## Rh (space group Fm-3m)
DFT-r2SCAN results
volume per atom: 14 Å3/atom
lab value: volume = 13.75 Å³/atom (diffraction)

## rock-salt SnSb (space group Fm-3m)
DFT-PBE results
volume per atom: 30 Å3/atom
lab value: volume = 28.79 Å³/atom (diffraction)

## InGaAlN₃ (space group P3m1)
DFT-PBEsol results
calculated electronic band gap: 0.8 eV

## W2Ta (space group I4/mmm)
DFT-PBEsol results
intrinsic resistivity at 300 K: 4 μΩ·cm